Simulation summary

## AsO2 [C2/c]
G0W0 from r²SCAN results
calculated G0W0 band gap used for the scissor correction of the spectrum: 4.08 eV
calculated E<sub>g</sub>^QP (G₀W₀): 4.08 eV

## monoclinic Li<sub>3</sub>PO<sub>2</sub>S<sub>2</sub> [P2<sub>1</sub>/c, no. 14], gap: G0W0, wavelength: 237, thickness: 500
G0W0 from r²SCAN results
calculated G0W0 band gap used for the scissor correction of the spectrum: 6.17 eV

## Ba3LuSb2O9 [No. 71], gap: G0W0, wavelength: 297, thickness: 500
G0W0 from r²SCAN results
calculated G0W0 band gap used for the scissor correction of the spectrum: 3.36 eV

## orthorhombic NaBa<sub>3</sub>SiSb [Pmn2<sub>1</sub>, no. 31]
G0W0 from r²SCAN results
calculated G0W0 band gap used for the scissor correction of the spectrum: 0.66 eV
calculated E<sub>g</sub>^QP (G₀W₀): 0.66 eV

## tetragonal K<sub>4</sub>SeS [P4/mmm, no. 123], gap: G0W0, wavelength: 589, thickness: 500
G0W0 from r²SCAN results
calculated G0W0 band gap used for the scissor correction of the spectrum: 4.15 eV

## monoclinic LiTaMoO<sub>6</sub> [P2<sub>1</sub>/c, no. 14], gap: G0W0, wavelength: 285, thickness: 500
G0W0 from r²SCAN results
calculated G0W0 band gap used for the scissor correction of the spectrum: 3.77 eV
calculated E<sub>g</sub>^QP (G₀W₀): 3.77 eV

## monoclinic SnWO<sub>4</sub> [P2<sub>1</sub>/c, no. 14], gap: G0W0, wavelength: 589, thickness: 500
G0W0 from r²SCAN results
calculated G0W0 band gap used for the scissor correction of the spectrum: 3.69 eV
lab value: SnWO4 (β, P213): band gap 2.7 eV (approximate)

## Mg3SnBr6Cl2 [P-3m1]
G0W0 from r²SCAN results
calculated G0W0 band gap used for the scissor correction of the spectrum: 4.71 eV
calculated E<sub>g</sub>^QP (G₀W₀): 4.71 eV

## Li2Tl2SiO4 [C2], gap: G0W0, wavelength: 589, thickness: 500
G0W0 from r²SCAN results
calculated G0W0 band gap used for the scissor correction of the spectrum: 4.55 eV

## CsGeBr2Cl [Cmcm], gap: G0W0, wavelength: 589, thickness: 500
G0W0 from r²SCAN results
calculated G0W0 band gap used for the scissor correction of the spectrum: 3.93 eV

## trigonal KMoAsO<sub>6</sub> [P312, no. 149], gap: G0W0, wavelength: 589, thickness: 500
G0W0 from r²SCAN results
calculated G0W0 band gap used for the scissor correction of the spectrum: 3.42 eV

## triclinic Sr(HF)<sub>2</sub>(HF<sub>2</sub>)F [P1, no. 1], gap: G0W0, wavelength: 150, thickness: 500
G0W0 from r²SCAN results
calculated G0W0 band gap used for the scissor correction of the spectrum: 12.37 eV

## tetragonal Cs<sub>2</sub>SCl<sub>5</sub> [P4/mmm, no. 123], gap: G0W0, wavelength: 589, thickness: 500
G0W0 from r²SCAN results
calculated G0W0 band gap used for the scissor correction of the spectrum: 2.46 eV

## monoclinic TaNbTe<sub>2</sub>I<sub>2</sub> [Cm, no. 8], gap: G0W0, wavelength: 1064, thickness: 500
G0W0 from r²SCAN results
calculated G0W0 band gap used for the scissor correction of the spectrum: 0.87 eV

## orthorhombic Be(OH)<sub>2</sub> [P2<sub>1</sub>2<sub>1</sub>2<sub>1</sub>, no. 19], gap: G0W0, wavelength: 157, thickness: 500
G0W0 from r²SCAN results
calculated G0W0 band gap used for the scissor correction of the spectrum: 9.11 eV

## orthorhombic Rb<sub>2</sub>NaGaSb<sub>2</sub> [Ibam, no. 72]
G0W0 from r²SCAN results
calculated G0W0 band gap used for the scissor correction of the spectrum: 1.61 eV
calculated E<sub>g</sub>^QP (G₀W₀): 1.61 eV

## MgTeCl6 [R3], gap: G0W0, wavelength: 226, thickness: 500
G0W0 from r²SCAN results
calculated G0W0 band gap used for the scissor correction of the spectrum: 4.96 eV

## orthorhombic CaTiO<sub>3</sub> [Pnma, no. 62], gap: G0W0, wavelength: 589, thickness: 500
G0W0 from r²SCAN results
calculated G0W0 band gap used for the scissor correction of the spectrum: 4.24 eV
lab value: band gap 3.5 eV (orthorhombic perovskite)

## monoclinic NbOCl<sub>2</sub> [C2, no. 5], gap: G0W0, wavelength: 589, thickness: 500
G0W0 from r²SCAN results
calculated G0W0 band gap used for the scissor correction of the spectrum: 2.30 eV

## cubic Na<sub>16</sub>PdO<sub>7</sub> [Fm-3m, no. 225], gap: G0W0, wavelength: 589, thickness: 500
G0W0 from r²SCAN results
calculated G0W0 band gap used for the scissor correction of the spectrum: 2.85 eV